formula  symmetry  case  functional  remark  result  measured
α-cristobalite silicon dioxide (100) surface  #92  film 10.1 angstroms in thickness  AM05  doubtful: it includes the strain energy of another functional's geometry  specific surface energy 1.98 J/m²  SiO2 (amorphous): mean surface energy 0.259 J/m² (296 K, surface in air, HF solution calorimetry)
trigonal TaMoN₂  #156  neutral molybdenum vacancy (VMo) (site 1 of 2), 32-atom host supercell  PBEsol  -  average outward displacement of the defect's nearest neighbors 0.020 Å; largest displacement magnitude among host-lattice atoms 0.127 Å  -
tetragonal Ta₂Co (101) surface  #140  film 7.6 angstroms in thickness  PBEsol  -  D(E) averaged from about 0.2 eV below to about 0.2 eV above EF 1.120 states/eV per atom  -
wurtzite cadmium(II) telluride (10-10) surface  -  film 4.0 angstroms in thickness  PBEsol+D3(BJ)  doubtful: it includes the strain energy of another functional's geometry  specific surface energy 0.39 J/m²  -
monoclinic CoPdGe₂ (001) surface  #4  film 14.6 angstroms in thickness  PBEsol  -  D(E) averaged from about 0.2 eV below to about 0.2 eV above EF 0.563 states/eV per atom  -
trigonal TbYZr₂Ru₄Cu₄  #156  -  PBEsol  -  D(E) averaged from about 0.4 eV below to about 0.4 eV above EF 1.279 states/eV per atom; spin polarization P close to the Fermi level -31.45 %; max. atomic spin moment ms 5.968 Bohr magnetons  -
monoclinic CSi₅  #12  phosphorus replacing carbon (PC), 1/6 substitution  GFN1-xTB (tight binding)  -  D(E) averaged from about 0.4 eV below to about 0.4 eV above EF 0.184 states/eV per atom  -
orthorhombic GeSiO₄  #65  -  rigid-ion Morse (force field)  -  average volume per atom 8.9 Å3/atom  -
CaCd3  -  (111) film, about 13 Å thick  PBEsol  doubtful  D(E) averaged from about 0.2 eV below to about 0.2 eV above EF 0.519 states/eV per atom  -
Na3As-type trilithium phosphide  -  -  PBE+D3  doubtful: it includes the strain energy of another functional's geometry  E_f -0.78 eV atom⁻¹  -
cubic Mg₃ZnS₄  #221  aluminum replacing zinc (AlZn), 1/4 substitution  MACE-MPA-0 (machine-learned potential)  -  ΔE_sub -0.85 eV  -
monoclinic Fe₂Te₃Se  #6  -  rSCAN  doubtful: it includes the strain energy of another functional's geometry  enthalpy of mixing ΔH_mix from the Pnnm end members FeTe₂ and FeSe₂ 30.90 meV per atom  -
tetragonal Ga₂BiSe₄  #126  -  rSCAN  -  calculated maximum gap around the Fermi energy 2.343 eV; calculated E_gap (HOMO-LUMO) 2.343 eV  -
monoclinic mercury selenogallate  #5  -  r2SCAN  -  a 8.222 Å; unit-cell parameter b 10.84 Å; lattice parameter c 5.814 Å; ρ 5.944 g/cc; mean NN distance 2.460 Å; average distance from Ga to its 4 nearest neighbors 2.425 Å  HgGa2Se4 (I-4): density 6.1 g/cm³ (direct experimental density, not x-ray)
rhombohedral Mg₃P₂O₈  #166  -  PBE  doubtful  harmonic mean of the directional hole effective masses 2.362 mₑ  -
tetragonal FeCo₂Ni  #123  zinc replacing iron (ZnFe), Zn doping level: 25%  PBEsol  -  D(E) averaged from about 0.4 eV below to about 0.4 eV above EF 1.026 states/eV per atom; spin polarization P close to the Fermi level -57.77 %; net spin magnetisation per cell 22.65 Bohr magnetons; max. atomic spin moment ms 2.592 Bohr magnetons  -
orthorhombic VW₂N₃ (010) surface  #38  film 4.3 angstroms in thickness  PET-OMat-S (machine-learned potential)  -  specific surface energy 2.34 J/m²  -
trigonal SnSSe  #156  phosphorus replacing selenium (PSe) (site 2 of 3), 1/12 substitution  PBEsol+D3(BJ)  doubtful: it includes the strain energy of another functional's geometry  ΔE_sub 1.76 eV  -
Fe2P-type Pt2Ge  P-62m  -  PBEsol  -  D(E) averaged from about 0.4 eV below to about 0.4 eV above EF 0.235 states/eV per atom  -
chromium(III) oxide chloride  -  2D sheet  PBE+U  -  VBM depth below vacuum 6.53 eV  -
antifluorite dirubidium selenide  -  -  r2SCAN  -  average volume per atom 43.5 Å3/atom  volume 42.97 Å³/atom (diffraction)
stannous oxide  -  arsenic replacing oxygen (AsO) in a sheet, As doping level: 6.25%  LDA  -  thickness between the outermost atoms 3.167 Å; avg. dopant–NN distance (3 neighbors) 2.700 Å; areal strain based on area per atom 5.983 %  -
rhombohedral HfNbW₂C₃ (11-20) surface  #160  film 4.7 angstroms in thickness  PBE  -  specific surface energy 2.85 J/m²  -
orthorhombic VNbO₄  #44  -  PET-OMat-S (machine-learned potential)  -  GH 22.58 GPa; VRH-averaged elastic modulus E 63.17 GPa; ν_VRH 0.399; longitudinal wave velocity of the polycrystalline aggregate 6.657 km s⁻¹; shear sound speed (polycrystalline) 2.731 km s⁻¹; Debye characteristic temperature from elastic data 344.9 K  -
delta-WN  P-6m2  (11-20) surface, 10.0 Å film  PBE  doubtful: it includes the strain energy of another functional's geometry  specific surface energy 1.64 J/m²  -
vacancy-ordered double perovskite rubidium hexabromostannate(IV)  #225  (111) surface plane, film 18.4 angstroms in thickness  PW91  -  EA 4.87 eV  -
monoclinic In₄TeSeS₂  #8  2D sheet, number of layers: 1  LDA  doubtful  EA 4.83 eV  -
rhombohedral NaSbSSe  #160  -  r2SCAN  doubtful  harmonic mean of the directional hole effective masses 0.698 mₑ  -
tetragonal Ta₃Al₅  #123  silicon replacing aluminum (SiAl) (next to 8 Al and 4 Ta), Si doping level: 5%  SCAN  -  D(E) averaged from about 0.4 eV below to about 0.4 eV above EF 0.423 states/eV per atom  -
monoclinic Sc₃In₂N₅  #12  -  r2SCAN  doubtful  harmonic mean of the directional hole effective masses 0.530 mₑ  -
cadmium(II) chloride  -  neutral chlorine vacancy (VCl) in a sheet, +0.8% in-plane biaxial strain, 36-atom supercell  HSEsol  doubtful  VBM depth below vacuum 5.51 eV  -
tetragonal TaNb₂C₃ (001) surface  #139  film 13.4 angstroms in thickness  PBEsol+SOC  -  WF 3.69 eV  -